DFT results

compound; symmetry; case; functional; remark; result; measured
half-Heusler NbCoSb; F-43m; +2.4% biaxial strain in the (001) plane, other dimensions held; r2SCAN meta-GGA; -; lowest zone-center optical phonon frequency (negative if imaginary) 167.3 cm⁻¹; -
hexagonal GaBNAs; P-6m2, #187; -; PBE+D3(BJ); -; volume per atom 15.9 Å^3/atom; -
WMo3Te8; P-6m2; -; optB88-vdW; doubtful: it includes the strain energy of another functional's geometry; formation enthalpy -0.12 eV/atom; -
rhombohedral BiScSTe2; R3m, #160; -; r2SCAN+D3(BJ); -; "crystal density 6.170 g/cc; average nearest-neighbor distance ⟨d_NN⟩ 2.876 Å; unit cell dimension a 4.084 Å; length of lattice vector c 60.51 Å; average of the 6 shortest interatomic distances from the Sc site 2.767 Å"; -
orthorhombic Mg3Ti2O7; Cmc2_1, #36; -; DFT (PBEsol); -; volume per atom 10.0 Å^3/atom; -
tetragonal CrOsHgZn; P4mm, #99; at 8 GPa; DFT (PBEsol); -; "unit cell dimension a 3.189 Å; length of lattice vector c 5.731 Å; crystal density 14.48 g/cc; average nearest-neighbor distance ⟨d_NN⟩ 2.567 Å"; -
orthorhombic SnSe; Pnma, #62; -; GW (G0W0 from PBE); -; calculated E_g 0.78 eV; band gap = 0.88 eV (polycrystal, 95% dense, UV-Vis-NIR reflectance)
tetragonal Pb3In2O5F2; I4/mmm, #139; -; DFT (PBEsol); -; volume per atom 15.6 Å^3/atom; -
monoclinic Mo2Ru3Co; Cm, #8; -; SevenNet-l3i5 (machine-learned potential); -; formation enthalpy 0.02 eV/atom; -
tetragonal Fe2PtPd; P4/mmm, #123; -; EAM (force field); -; lowest zone-center optical phonon frequency (negative if imaginary) 90.54 cm⁻¹; -
CaCd2S3; Cmmm; -; r2SCAN meta-GGA; -; density of states within about 0.2 eV of the Fermi energy 0.126 states/eV per atom; -
hexagonal ordered Hf0.5Ti0.5B2; P6/mmm, #191; +3.6% uniaxial strain along [0001]; r2SCAN meta-GGA; without LO-TO splitting; top zone-centre optical mode 881 cm⁻¹; -
monoclinic Sr2CP2Cl2; C2/m, #12; -2% biaxial strain in the (001) plane; DFT (PBE); -; lowest zone-center optical phonon frequency (negative if imaginary) 49.27 cm⁻¹; -
B2 RuAl; Pm-3m; -; DFT (PBEsol); -; formation enthalpy -0.63 eV/atom; formation enthalpy = -109 kJ/mol (calorimetry)
Se; P3121; -; DFT-LDA; -; m_e* 0.09 m_0; -
As2Te3; -; free-standing 2D crystal; DFT (PBE); -; electron affinity (EA) 3.67 eV; -